First-principles data

Crystal	Space group	System	observed	Functional	Remark	Result
NbH	I4/mmm, no. 139	-1.5% biaxial strain in the (001) plane	-	DFT (r2SCAN)	-	out-of-plane strain ε_⊥ for the (001) orientation 1.683 %
SnCd₃Se₃Te	Pm, no. 6	on the lattice of SnGe3Se3Te	-	rVV10	-	mean NN distance 2.846 Å; average of the 3 shortest interatomic distances from the Cd site 2.894 Å
TaSiC2	P63mc	+2.25% biaxial strain in the (0001) plane	-	DFT-PBEsol	-	volume per atom 12.6 Å³/atom
Cs₄WSeO₆	P3, no. 143	-	-	PET-MAD-S 1.6 (machine-learned potential)	without LO-TO splitting	highest optical phonon frequency at Γ 932 cm-1
SiGe	Pnma, no. 62	+3% uniaxial strain along [010]	-	MACE-MPA-0 (machine-learned potential)	-	energy relative to the unstrained structure 7.309 meV/atom; uniaxial stress σ (positive in tension) 3.521 GPa
W3NbS4Te4	Pm	+2.4% biaxial strain in the (010) plane, other dimensions held	-	r²SCAN+rVV10	-	DOS within ~0.4 eV of E_F 0.342 states/eV per atom
Nb₂CN	P4/mmm, no. 123	+2.25% shear strain between [110] and [001]	-	DFT-PBEsol	-	mean NN distance 2.206 Å; smallest first-neighbour distance of nitrogen 2.206 Å; longest center-to-vertex distance in the N coordination polyhedron 2.207 Å
AuCu9Ga2	P3m1	+1.6% biaxial strain in the (0001) plane	-	DFT-PBE	-	calculated energy gap 0.00 eV
GeSi₃C₄	Cm, no. 8	-	-	GFN1-xTB (tight binding)	-	DOS within ~0.2 eV of E_F 0.165 states/eV per atom
MoNb2CN2	P-6m2	-	-	MACE-MPA-0 (machine-learned potential)	-	elastic stiffness constant C44 68.44 GPa; ν_VRH 0.353; polycrystalline longitudinal elastic wave velocity v_l 7.538 km/s; aggregate shear-wave velocity V_S 3.592 km/s; Θ_D (elastic) 543.0 K
Pt₃TeSe₅	Cm, no. 8	-	-	PBE+D3(BJ)	-	volume per atom 20.5 Å³/atom
RuPtPdNi	Pmmm	-	-	DFT-PBEsol	-	DOS within ~0.2 eV of E_F 1.493 states/eV per atom; mean magnitude of the group velocity on the Fermi surface 3.028 10⁵ m/s
BaNi₂As₂	C2/m, no. 12	-	-	RPBE	-	DOS within ~0.2 eV of E_F 0.804 states/eV per atom
ScPtCdAl	F-43m	-	-	DFT (LDA)	-	volume per atom 16.7 Å³/atom
SrSnSe2Te	R3m	-	-	rVV10	-	calculated density 5.266 g/cm^3; mean NN distance 3.030 Å; lattice parameter a 4.376 Å; c-axis length 28.05 Å; average of the 3 shortest interatomic distances from the Sr site 3.027 Å
tetragonal Rb₂KScF₆	-	-	volume = 18.27 Å³/atom (240 K, diffraction)	DFT (LDA)	-	volume per atom 16.7 Å³/atom
CaCo₄O₈	R3̄m, no. 166	+2% uniaxial strain along [0001]	-	DFT-PBEsol	doubtful: the average over energy may be far from the value at the Fermi level itself, and can even change the other way	DOS spin polarization near E_F -62.89 %
TlAlSb₂	P4̄m2, no. 115	-	-	DFT-PBEsol	-	calculated density 6.011 g/cm^3; mean NN distance 2.734 Å; lattice parameter a 4.521 Å; c-axis length 6.418 Å; average of the 4 shortest interatomic distances from the Tl site 2.855 Å
LiCaAlAs₂	Pmmm, no. 47	-	-	DFT-PBE	-	volume per atom 26.9 Å³/atom
zinc-blende CdS	F-43m	+3% uniaxial strain along [001]	unstrained CdS (sphalerite, F-43m): band gap = 2.42 eV (298 K)	GW (G0W0 from PBE)	-	calculated energy gap 1.86 eV
BAlN2	P3m1	-	-	DFT (r2SCAN)	-	conduction-band effective mass 0.49 mₑ
TiV₂NbO₈	Pm, no. 6	+1.5% uniaxial strain along [001]	-	DFT-PBEsol	-	lattice parameter a 5.802 Å; unit-cell edge length b 3.830 Å; c-axis length 8.891 Å; calculated density 3.115 g/cm^3; mean NN distance 1.845 Å; smallest first-neighbour distance of niobium 1.839 Å
PbSiSb₂	R3m, no. 160	at 1 GPa	-	DFT (LDA)	-	mean magnitude of the group velocity on the Fermi surface 9.176 10⁵ m/s
FePt₂Li	P4/mmm, no. 123	-	-	rSCAN	not the ground state	DOS within ~0.2 eV of E_F 0.596 states/eV per atom; mean magnitude of the group velocity on the Fermi surface 4.375 10⁵ m/s; DOS spin polarization near E_F -52.77 %; maximum spin magnetic moment on a single atom 3.381 μ_B